Computed values

| formula | space group | case | functional | remark | result | experiment |
|---|---|---|---|---|---|---|
| Ag$_{2}$BInS$_{4}$ | I$\bar{4}$ | - | DFT-HSE06 | - | computed smallest valence-to-conduction band separation at the same k-point 2.39 eV | - |
| Cr$_{3}$SiTi$_{2}$ | P6$_{3}$/mmc | - | r²SCAN, for the best-conducting or the mean polarisation | above a zero of ε1 at 0.78 eV that is too damped to count | energy of the first plasmon for the polarisation of highest conductivity or averaged over polarisations 20.17 eV | - |
| wulfenite (MoO$_{4}$Pb) | I4$_{1}$/a | - | r²SCAN+rVV10 | - | mean atomic volume 14.7 Å³/atom | volume 14.88 Å³/atom (diffraction) |
| InSn$_{2}$Te$_{3}$ | P$\bar{3}$m1 | - | r²SCAN+rVV10 | - | total magnetic moment per atom 0.00 Bohr magnetons per atom | - |
| BGa$_{3}$O$_{6}$ | Pnma | temperature: 300 | DFT-r2SCAN | - | highest principal lattice thermal conductivity (LTC) at 300 K from an r2SCAN phonon BTE calculation 6.12 W/m·K; isotopically pure average lattice thermal conductivity at 300 K (r2SCAN, BTE) 5.41 W/m·K; four-phonon contribution to the total scattering rate of heat-carrying phonons at 300 K (BTE, r2SCAN) 6.7 %; phonon MFP at 50% of cumulative κ$_{L}$ at 300 K from the Boltzmann transport equation with r2SCAN 26.9 nm; κ$_{L}$ along a at 300 K (BTE, r2SCAN) 4.67 W/m·K; lattice contribution to the thermal conductivity along b at 300 K (Boltzmann transport, r2SCAN meta-GGA) 5.14 W/m·K | - |
| ordered Mg$_{0.5}$Cd$_{0.5}$SnAs$_{2}$(001) | I$\bar{4}$ | - | r²SCAN+rVV10 | - | γ$_{surf}$ 0.82 J/m² | - |
| In$_{3}$LaN$_{4}$ | Cm | - | DFT-r2SCAN | - | E$_{f}$ -0.38 eV/atom | - |
| La3ScO6 | Ia-3 | - | DFT-r2SCAN | - | modulus of elasticity in shear 46 GPa; Young's modulus 124 GPa | - |
| BCsLi$_{2}$S$_{3}$ | Pnma | - | DFT-HSE06 | - | computed band gap E$_{g}$ 4.15 eV | - |
| thortveitite-type As$_{2}$Cd$_{2}$O$_{7}$ | - | - | r²SCANh | - | computed smallest valence-to-conduction band separation at the same k-point 3.99 eV; computed band gap with SOC 3.51 eV; ρ 5.38 g cm⁻³; formation energy ΔE$_{cp}$ relative to the most competing phases -4 meV atom⁻¹ | - |
| PtSe$_{2}$ | P$\bar{3}$m1 | - | Boltzmann equation in r²SCAN+rVV10 | relaxed again to a c axis 10% shorter than its try's | fractional contribution of intermode tunnelling to κ$_{ph}$ at T = 300 K from the phonon Boltzmann equation in r2SCAN 0.19 %; r2SCAN BTE mode-averaged phonon linewidth normalized by frequency at 300 K 0.30 % | - |
| RbLa2Ti2TaO10 | #99 | - | an optimally tuned hybrid (PBE-based, with a spin-orbit correction) | - | computed direct–fundamental bandgap difference (optimally tuned hybrid functional) 0.04 eV | - |
| Hf$_{2}$NTi | P6$_{3}$/mmc | - | DFT-r2SCAN | - | hyperbolic bandwidth 0.00 eV; C* (CIE L*C*h) 1; CIE 1976 lightness (L*) 74; a* value 1; CIE b* -1; smallest eigenvalue of the plasma frequency tensor 3.21 eV | - |
| InScTe$_{3}$ | Cmc2$_{1}$ | - | r²SCAN, without spin-orbit coupling, over all directions | - | electron band mass 0.50 m_0 | - |
| ordered Mg$_{0.8}$Zn$_{0.2}$S | R3m | - | r²SCAN+rVV10 | - | bulk modulus K 64 GPa | - |
| B$_{4}$MnVW | Imm2 | - | DFT-r2SCAN | - | computed band gap E$_{g}$ 0.00 eV | - |
| Ti3CBi | Cmcm | - | r²SCAN+rVV10 | - | bulk modulus K 126 GPa | - |
| Pb2SnO4 | P42/mbc | - | DFT-r2SCAN | - | total (electronic + ionic) dielectric constant 12.8 | - |
| Sc2O3 | Ia-3 | temperature: 300 | Boltzmann equation in PET-MAD, on a structure that the potential relaxed and DFT didn't | - | isotropic average of the lattice thermal conductivity κ$_{l}$ at 300 K from MLP-based BTE calculations 12.67 W/m·K; MLIP-BTE lattice thermal conductivity κ$_{L}$ in the best-conducting direction at 300 K 12.67 W/m·K; lattice contribution to the thermal conductivity at 300 K, minimized over direction (Boltzmann equation, ML interatomic potential) 12.67 W/m·K; ratio of κ$_{L}$ along the most conductive direction to that along the least conductive at 300 K (Boltzmann transport, ML interatomic potential) 1.00; average isotopically pure lattice thermal conductivity at 300 K (BTE, machine-learning potential) 12.67 W/m·K; average phonon linewidth-to-frequency ratio at 300 K from the Boltzmann transport equation with a machine-learned interatomic potential 1.30 % | thermal conductivity 16.5 W/(m K) (single crystal) |
| Li4Cu2Ag3 | P-1 | - | DFT-r2SCAN | - | ρ 6.07 g cm⁻³; formation energy ΔE$_{cp}$ relative to the most competing phases 61 meV atom⁻¹; E$_{coh}$ 2.59 eV/atom; N(E$_{F}$) 0.31 per eV per atom | - |
| N$_{5}$ThY$_{4}$ | I4/mmm | - | DFT-r2SCAN | - | E$_{f}$ -1.91 eV/atom | - |
| catangasite (Ca$_{3}$Ga$_{3}$O$_{14}$Si$_{2}$Ta) | - | - | DFT-r2SCAN | - | modulus of elasticity in shear 41 GPa; Young's modulus 110 GPa | - |
| Bi2Te2S | Pnma | - | DFT-r2SCAN | - | electronic dielectric permittivity ε$_{el}$ (r2SCAN meta-GGA) 18.97 | - |
| BiPd$_{2}$ | Cmc2$_{1}$ | - | r²SCAN, with independent particles | - | Im(ñ) of the film at 193 nm 1.78; index of refraction of the film at 193 nm 1.37; thickness for OD 3 at 193 nm 62 nm | - |
| chalcopyrite As$_{2}$SiZn | - | - | DFT-r2SCAN | - | electronic dielectric permittivity ε$_{el}$ (r2SCAN meta-GGA) 10.91 | electronic permittivity 10.308 (in the basal plane) |
| Sr2YTaO6 | Fm-3m | - | DFT-r2SCAN | - | modulus of elasticity in shear 65 GPa; Young's modulus 171 GPa | - |
| ordered Mg$_{0.4}$Cd$_{0.6}$Te$_{0.2}$S$_{0.8}$ | I$\bar{4}$m2 | - | r²SCAN+rVV10 | - | ρ 4.16 g cm⁻³; formation energy ΔE$_{cp}$ relative to the most competing phases 51 meV atom⁻¹; E$_{coh}$ 3.29 eV/atom | - |
| Br$_{6}$Cs$_{2}$InMg | Fm$\bar{3}$m | - | r²SCAN+rVV10, from the Fermi surface | - | mean free-carrier plasma frequency ω$_{pl}$ 1.78 eV | - |
| kesterite-type Cu$_{2}$S$_{4}$SnZn | - | temperature: 300 | Boltzmann equation in PET-MAD, on a structure that the potential relaxed and DFT didn't | - | isotropic average of the lattice thermal conductivity κ$_{l}$ at 300 K from MLP-based BTE calculations 6.61 W/m·K; MLIP-BTE lattice thermal conductivity κ$_{L}$ in the best-conducting direction at 300 K 6.84 W/m·K; lattice contribution to the thermal conductivity at 300 K, minimized over direction (Boltzmann equation, ML interatomic potential) 6.49 W/m·K; ratio of κ$_{L}$ along the most conductive direction to that along the least conductive at 300 K (Boltzmann transport, ML interatomic potential) 1.05; average isotopically pure lattice thermal conductivity at 300 K (BTE, machine-learning potential) 6.66 W/m·K; average phonon linewidth-to-frequency ratio at 300 K from the Boltzmann transport equation with a machine-learned interatomic potential 2.55 % | thermal conductivity 4.72 W/(m K) (300 K) |
| karrooite (MgO$_{5}$Ti$_{2}$) | - | temperature: 300 | r²SCAN+U | - | largest principal value of the r2SCAN+U BTE lattice thermal conductivity tensor at 300 K 11.61 W/m·K; orientation-averaged κ$_{ph}$ at 300 K with all elements monoisotopic (Boltzmann transport, r2SCAN with a Hubbard U correction) 10.90 W/m·K; four-phonon scattering fraction for heat-carrying modes at 300 K from the Boltzmann transport equation with r2SCAN+U 6.9 %; phonon mean free path at 50% cumulative lattice thermal conductivity at 300 K (BTE, r2SCAN+U) 66.9 nm; a-axis lattice thermal conductivity κ$_{lat}$ at 300 K (r2SCAN+U, phonon BTE) 11.61 W/m·K; lattice thermal conductivity along the b axis at 300 K (BTE, r2SCAN+U) 10.20 W/m·K | - |
| O$_{2}$Ti-II | - | gap: HSE06, wavelength: 589, thickness: 500 | DFT-r2SCAN | - | computed Kane energy parameter of the lowest vertical band-to-band transition 0.35 eV | - |
| BPd$_{2}$ | Pnnm | - | DFT-r2SCAN | - | bulk modulus K 185 GPa | - |